orthorhombic MoTl₃Cl₅ [Aem2] | r2SCAN+U+rVV10 | formation enthalpy -1.10 eV per atom
tetragonal Na₂GeVO₅ [P4/nmm] | HSE06 hybrid DFT | cell volume per atom 12.5 Å^3/atom
orthorhombic Mg₃ErLiO₅ [Imm2] | HSE06 hybrid DFT (remark: 4f levels left out) | theoretical energy band gap 5.90 eV
tetragonal Ni₄CaSi₂ [I4/mcm] | r2SCAN meta-GGA | magnetic moment per atom 0.00 μB/atom
monoclinic Hf₃SrO₆F₂ [P2/c] | r2SCAN+rVV10 | formation enthalpy -3.87 eV per atom
KF2 [I4/mcm] | PBE0 | maximum local magnetic moment 0.48 Bohr magnetons | spontaneous magnetization 0.23 T | ferromagnetic stabilization energy relative to the lowest competing magnetic order 0.0 meV per magnetic atom
Sc2CF2 [R-3m] | r2SCAN+rVV10 | mass per unit volume 3.68 g/cm^3 | cohesive energy 6.30 eV per atom
hexagonal CuRh₃LaSi [P6̄m2] | r2SCAN meta-GGA | theoretical energy band gap 0.00 eV
TaF5 [I4/m] | r2SCAN+rVV10 | formation enthalpy -3.42 eV per atom; vs lab value: TaF5 (C2/m): formation enthalpy = -1903 kJ/mol (at 298 K)
monoclinic ThClF₃ [C2/m] | r2SCAN+rVV10 | theoretical energy band gap 4.89 eV
orthorhombic Lu₂Ba₂O₅ [Cmcm] | HSE06 hybrid DFT | theoretical energy band gap 3.96 eV
tetragonal AgCsCl₂ [P4/nmm] | rev-vdW-DF2 | mass per unit volume 4.20 g/cm^3 | decomposition energy (negative if stable) -5 meV/atom